Computed values

rhombohedral NaBrF6 (R-3m)
functional: LDA
calculated energy gap: 3.3 eV

monoclinic ordered In0.6Al0.2Ga0.2P0.2As0.8 (C2), -1.5% biaxial strain in the (100) plane
functional: PBE0-1/3
calculated energy gap: 2.2 eV

orthorhombic CuAlTe2 (Fdd2)
functional: HSE06
calculated energy gap: 2.2 eV
measured: CuAlTe2 (I-42d): band gap 2.06 eV

triclinic C8H16N2O8S2 (P-1)
functional: HSE06+D3(BJ)
calculated energy gap: 4.8 eV

monoclinic Cs2Ba2STe2 (C2/m)
functional: HSE06
calculated energy gap: 2.8 eV

tetragonal ordered Ba0.5Sr0.5Cl2 (P4/mmm)
functional: r²SCANh
calculated energy gap: 6.4 eV

ε-Bi2O3
functional: HSE06
calculated energy gap: 3.3 eV
measured: Bi2O3 (α, P21/c): band gap 2.84 eV (powder)

rhombohedral HfTaV2O6 (R3)
functional: HSE06
calculated energy gap: 0.0 eV

monoclinic MnFeCo16 (C2/m)
functional: HSE06
calculated energy gap: 0.0 eV

monoclinic ZrVS3Se (Pm), -1.5% uniaxial strain along [010]
functional: r²SCAN+rVV10
calculated energy gap: 0.0 eV

PdRh3Ni4As2P2 (P1)
functional: HSE06
calculated energy gap: 0.0 eV

cubic perovskite BaNbO3 (Pm-3m), +1% biaxial strain in the (111) plane
functional: HSE06
calculated energy gap: 0.0 eV